Compound	Symmetry	System	Functional	Remark	Result	experimental value
PbYBiZrO6	P-1	-	HSE06 hybrid DFT	-	calculated band-gap energy 3.25 eV	-
BaAgSb	No. 194	temperature: 900, bands: hse06, carriers: holes, doping: 19	AMSET without the carriers' screening of phonons (r2SCAN's bands fitted to HSE06's, with spin-orbit coupling)	-	AMSET-predicted Seebeck coefficient α at nh = 10¹⁹ cm⁻³ and T = 900 K 192 μV/K; maximum p-type power factor at 900 K from AMSET 9.8 μW/(cm K²); p-type PF_max (AMSET, best axis, 900 K) 13.4 μW/(cm K²); p-type power factor anisotropy at 900 K (AMSET, best-axis peak over worst-axis value at the same doping) 5.0; ZT_max (p-type, T = 900 K, κph assumed) 0.41	-
InGa2N3	No. 44	-	r2SCAN+rVV10	-	shear modulus 88 GPa; Young modulus 226 GPa	-
Ba8MnGe	No. 129	-	r2SCAN meta-GGA	-	ρ 3.61 g/cc; cohesive energy (E_coh) 2.50 eV/atom; electronic density of states at the Fermi level N(EF) 0.52 per eV per atom	-
FeCoPt2	No. 123	-	r2SCAN meta-GGA	-	shear modulus 96 GPa; Young modulus 251 GPa	-
Sc4GaGe3O4	No. 115	spin-orbit: if heavy	r2SCAN meta-GGA	-	electron-phonon resistivity at 300 K along the direction of highest conductivity 11.76 μΩ-cm; resistivity anisotropy ρ_max/ρ_min 434.15; ρph(77 K) from Ziman's formula (r2SCAN, with any SOC correction) 2.88 μΩ-cm; phonon-limited TCR at 300 K (r2SCAN, including any SOC correction) 0.363 % per K; τ_Drude (300 K, r2SCAN, SOC-corrected where applicable) 7.1 fs; plasma frequency (r2SCAN, with any SOC correction) 6.25 eV	-
ordered MgSe0.5S0.5	No. 115	temperature: 300, mass of: Mg, mass: 45.0	Boltzmann equation in PET-MAD, on a structure that the potential relaxed and DFT didn't, with Mg's mass set to 45	-	average lattice thermal conductivity at 300 K from the Boltzmann transport equation (machine-learned potential, mass of one element changed) 17.39 W/m·K; largest principal value of the MLIP-BTE lattice thermal conductivity tensor at 300 K after mass substitution on one element 18.50 W/m·K; smallest principal value of the MLIP-based BTE lattice thermal conductivity tensor at 300 K with the mass of one element artificially altered 15.16 W/m·K; κL,max/κL,min at 300 K with the mass of one element altered (MLIP, BTE) 1.22; isotopically pure κ_lat at 300 K (orientational average, phonon BTE, machine-learned force field, mass substitution on one element) 18.55 W/m·K; average phonon linewidth-to-frequency ratio at 300 K from the Boltzmann transport equation using a machine-learned potential with the mass of one element altered 0.76 %	-
Rb2As3(111) surface	No. 70	-	r2SCAN meta-GGA	-	surface energy γ 0.20 J/m2	-
CaTaN2	No. 166	-	r2SCAN meta-GGA	-	formation energy -1.42 eV/atom	formation enthalpy = -643.7 kJ/mol, or -1.668 eV/atom (powder, high-temperature oxide melt drop solution calorimetry)
Sr2Th5V8O32	No. 81	temperature: 300	Boltzmann equation in the hybrid HSE06	-	HSE06 mean relative line width of the phonon modes at 300 K from the Peierls-Boltzmann equation 2.35 %; ratio of coherences' conductivity κC to total lattice thermal conductivity at 300 K (Boltzmann equation, HSE06) 23.13 %	-
NaLi3CuAgSb2	No. 25	-	r2SCAN+rVV10	-	magnetic moment per atom 0.00 μB per atom	-
Pb3MoO6	Pnma	-	HSE06 hybrid DFT	-	calculated band-gap energy 3.76 eV	-
Ta2CoNi4	No. 12	-	r2SCAN meta-GGA	-	calculated band-gap energy 0.00 eV	-
Bi8SiF6	No. 1	-	r2SCAN meta-GGA	-	compression modulus 21 GPa	-
LiMg11HgAu5Al6O24	No. 10	-	r2SCAN meta-GGA	-	calculated Kane energy at the minimum direct band gap 0.00 eV	-
ScPd2Ge	No. 225	-	r2SCAN meta-GGA	-	calculated band-gap energy 0.00 eV	-
LiBiO2	No. 31	-	r2SCAN with spin-orbit coupling	-	r²SCAN spin-splitting energy ΔE at the VBM 1 meV; r²SCAN spin-splitting energy ΔE at the CBM 103 meV; ΔE_valley (VBM, r2SCAN) 0.000 meV	-
LiAg4Au4	I4/mmm	-	r2SCAN meta-GGA	-	energy relative to competing phases 14 meV per atom; electronic density of states at the Fermi level N(EF) 0.23 per eV per atom	-
Ir3Bi2SeS	R3m	(0001) surface	r2SCAN meta-GGA	-	surface energy γ 0.29 J/m2	-
Li6LaSb3	No. 166	-	HSE06 hybrid DFT	-	cell volume per atom 20.7 Å³/atom	-
La7BiP3S3	R3	-	r2SCAN, with independent particles	-	imaginary part of the film's refractive index at 193 nm 1.91; n (film, λ = 193 nm) 2.05; absorber thickness for OD = 3 at λ = 193 nm 55 nm	-
ZrTi2O	No. 65	-	r2SCAN+rVV10	-	compression modulus 155 GPa	-
CsGaSnTe4	No. 85	temperature: 300	HSE06 hybrid DFT	-	c-axis lattice thermal conductivity at 300 K from the Boltzmann transport equation with HSE06 1.57 W/m·K	-
Ba2FeScO6	No. 186	-	r2SCAN+U	-	ρ 5.68 g/cc; energy relative to competing phases -3 meV per atom	-
ordered LuBr2.5Cl0.5	No. 30	-	r2SCAN meta-GGA	-	formation energy -2.15 eV/atom	-
Tl4(TeO3)3(2-1-13) surface	No. 146	-	r2SCAN meta-GGA	perhaps lowered by a distortion	surface energy γ 0.26 J/m2	-
NiSn(BO3)2	R-3	-	r2SCAN+U	-	ρ 5.17 g/cc; energy relative to competing phases -30 meV per atom	-
Li4NiPdCu2H12	No. 166	-	r2SCAN meta-GGA	-	ρ 3.67 g/cc; energy relative to competing phases 41 meV per atom; cohesive energy (E_coh) 2.75 eV/atom; electronic density of states at the Fermi level N(EF) 0.13 per eV per atom	-
Sb3AsSe5S	P3m1	(01-13) surface	r2SCAN+rVV10	-	surface energy γ 0.31 J/m2	-
Nb9V	No. 166	-	r2SCAN meta-GGA	-	ρ 8.33 g/cc; energy relative to competing phases 22 meV per atom; cohesive energy (E_coh) 6.22 eV/atom; electronic density of states at the Fermi level N(EF) 1.23 per eV per atom	-
TlAuS	No. 64	-	G₀W₀@r2SCAN (with r2SCAN's spin-orbit coupling added)	-	calculated min. direct gap (G0W0, incl. SOC) 1.16 eV; calculated G0W0+SOC direct–fundamental gap difference 0.42 eV	-
LiSr4CeCd4P7	No. 160	-	r2SCAN meta-GGA	-	shear modulus 36 GPa; Young modulus 90 GPa	-